According to GGA-PBEsol, MnFeNi2 [I-4m2, tetragonal] (remark: not the ground state) has a volume of 10.3 Å³/atom.
According to GGA-PBEsol, tin nitride (Sn3N4) [P6_3, hexagonal] (remark: doubtful: the gap is so narrow that the bands may be crossed or inverted) has a theoretical band gap of 0.13 eV. Measurements on Sn3N4 (Fd-3m) find a band gap of 1.6 eV (powder, soft X-ray absorption and emission spectroscopy).